Calculated properties

In4Sb3P (space group #8) by DFT (r2SCAN) => lattice parameter a 16.77 Å, b-axis length 4.518 Å, c lattice constant 7.802 Å, volumetric mass density 5.429 g/cm^3, mean nearest-neighbour distance 2.706 Å, lattice parameter β (conventional cell) 117.7 degrees
AlGaCu4TiSc (space group #123) by DFT (r2SCAN) => lattice parameter a 4.276 Å, c lattice constant 6.074 Å, volumetric mass density 6.634 g/cm^3, mean nearest-neighbour distance 2.599 Å
Ta2W2MoN5 (space group P3m1), +1.6% uniaxial strain along [0001] by DFT-PBEsol => lattice parameter a 2.870 Å, c lattice constant 14.49 Å, volumetric mass density 14.39 g/cm^3, mean nearest-neighbour distance 2.184 Å, shortest N–X distance (X in the first shell) 2.155 Å, maximum first-shell bond length around nitrogen 2.235 Å
Fe2Na2OSe2 (space group #139) by DFT (r2SCAN) => lattice parameter a 4.081 Å, c lattice constant 14.65 Å, volumetric mass density 4.513 g/cm^3, mean nearest-neighbour distance 2.373 Å; vs expt.: a = 4.107, c = 14.641 Å (300 K, powder X-ray diffraction)
V2NbTiN4 (space group #156) by DFT (r2SCAN) => lattice parameter a 3.486 Å, c lattice constant 8.335 Å, volumetric mass density 5.656 g/cm^3, mean nearest-neighbour distance 1.994 Å
Mo2VTiO6 (space group #146), under biaxial strain of +2.4% in the (0001) plane by DFT (r2SCAN) => lattice parameter a 5.143 Å
Cs2Ba2AsSb (space group P4mm) by DFT (r2SCAN) => lattice parameter a 5.852 Å, c lattice constant 8.674 Å, volumetric mass density 4.121 g/cm^3, mean nearest-neighbour distance 3.462 Å, mean Ba–neighbor distance (4 nearest neighbors) 3.389 Å
AgInSe2 (space group R-3m), +0.75% uniaxial strain along [1-100] by DFT (r2SCAN) => lattice parameter a 3.984 Å, c lattice constant 19.84 Å, volumetric mass density 6.986 g/cm^3, mean nearest-neighbour distance 2.803 Å, shortest Se–X distance (X in the first shell) 2.782 Å, maximum first-shell bond length around selenium 2.873 Å; vs expt.: AgInSe2 (α-NaFeO2 type, R-3m): a = 3.947, c = 19.884 Å (300 K, metastable high-pressure phase at 1 bar); unstrained AgInSe2 (chalcopyrite, I-42d): density = 5.81 g/cm³ (X-ray)
SiC2N4 (space group #224), at a pressure of 1 GPa by DFT (r2SCAN) => lattice parameter a 6.622 Å, volumetric mass density 1.237 g/cm^3, mean nearest-neighbour distance 1.265 Å, shortest N–X distance (X in the first shell) 1.198 Å, maximum first-shell bond length around nitrogen 1.198 Å, ΔV/V -0.883 %
Zr4CO (space group #10) by DFT-PBEsol => lattice parameter a 5.249 Å, b-axis length 3.295 Å, c lattice constant 5.626 Å, volumetric mass density 6.709 g/cm^3, mean nearest-neighbour distance 2.268 Å, lattice parameter β (conventional cell) 91.70 degrees
TiMg (space group #67) by DFT (r2SCAN) => lattice parameter a 3.943 Å, b-axis length 4.219 Å, c lattice constant 9.348 Å, volumetric mass density 3.082 g/cm^3, mean nearest-neighbour distance 2.825 Å
La2O2Te (space group #139) by DFT (r2SCAN) => lattice parameter a 4.128 Å, c lattice constant 13.15 Å, volumetric mass density 6.486 g/cm^3, mean nearest-neighbour distance 2.626 Å; vs expt.: a = 4.123, c = 13.096 Å (X-ray diffraction)
GaInSc2N4 (space group #38) by DFT (r2SCAN) => lattice parameter a 3.410 Å, b-axis length 6.847 Å, c lattice constant 9.550 Å, volumetric mass density 4.922 g/cm^3, mean nearest-neighbour distance 2.034 Å, mean Sc–neighbor distance (4 nearest neighbors) 2.092 Å
CuIrMg4 (space group #97), at a pressure of 10 GPa by DFT (r2SCAN) => lattice parameter a 6.101 Å, c lattice constant 5.200 Å, volumetric mass density 6.057 g/cm^3, mean nearest-neighbour distance 2.607 Å, shortest Mg–X distance (X in the first shell) 2.610 Å, maximum first-shell bond length around magnesium 3.330 Å
Hg3Cd3Se2Te4 (space group #8) by DFT (r2SCAN) => lattice parameter a 16.82 Å, b-axis length 4.548 Å, c lattice constant 10.81 Å, volumetric mass density 6.704 g/cm^3, mean nearest-neighbour distance 2.742 Å, lattice parameter β (conventional cell) 105.7 degrees
Mg2Rh3In (space group Cmmm) by DFT-PBEsol => lattice parameter a 4.400 Å, b-axis length 13.20 Å, c lattice constant 3.136 Å, volumetric mass density 8.611 g/cm^3, mean nearest-neighbour distance 2.685 Å
IrRhPt10 (space group C2/m), +3% biaxial strain in the (001) plane by DFT (r2SCAN) => lattice parameter a 8.060 Å, b-axis length 8.061 Å, c lattice constant 6.016 Å, volumetric mass density 20.25 g/cm^3, mean nearest-neighbour distance 2.745 Å, shortest Ir–X distance (X in the first shell) 2.738 Å
GeSn6C (space group P3m1), +2.4% biaxial strain in the (0001) plane by DFT (r2SCAN) => lattice parameter a 4.382 Å, c lattice constant 14.29 Å, volumetric mass density 5.569 g/cm^3, mean nearest-neighbour distance 2.563 Å, shortest C–X distance (X in the first shell) 2.209 Å, maximum first-shell bond length around carbon 2.209 Å
NiIrCaP2 (space group #119) by DFT-PBEsol => lattice parameter a 3.941 Å, c lattice constant 9.521 Å, volumetric mass density 7.926 g/cm^3, mean nearest-neighbour distance 2.441 Å
La2AsTe (space group R-3m) by DFT (r2SCAN) => lattice parameter a 4.446 Å, c lattice constant 22.39 Å, volumetric mass density 6.241 g/cm^3, mean nearest-neighbour distance 3.118 Å
FeB-type MnB (space group Pnma) by DFT (r2SCAN) => lattice parameter a 5.482 Å, b-axis length 2.957 Å, c lattice constant 4.107 Å, volumetric mass density 6.560 g/cm^3, mean nearest-neighbour distance 1.977 Å, shortest Mn–X distance (X in the first shell) 2.156 Å; vs expt.: a = 5.539, b = 2.962, c = 4.127 Å (single crystal, 295 K, single-crystal X-ray diffraction, on the paper's own axes), density = 6.2 g/cm³ (288 K)
BiMgCa (space group #139) by DFT (r2SCAN) => lattice parameter a 4.542 Å, c lattice constant 16.41 Å, volumetric mass density 5.364 g/cm^3, mean nearest-neighbour distance 3.190 Å
KAlTe2 (space group I4/mcm) by DFT (r2SCAN) => lattice parameter a 8.673 Å, c lattice constant 6.967 Å, volumetric mass density 4.072 g/cm^3, mean nearest-neighbour distance 2.859 Å
SnSe (space group #156), under biaxial strain of +1.2% in the (0001) plane by r2SCAN+rVV10 => lattice parameter a 3.968 Å, c lattice constant 4.517 Å, volumetric mass density 5.330 g/cm^3, mean nearest-neighbour distance 2.756 Å, shortest Sn–X distance (X in the first shell) 2.756 Å, maximum first-shell bond length around tin 2.756 Å; vs expt.: unstrained SnSe (orthorhombic, Pnma): density = 6.18 g/cm³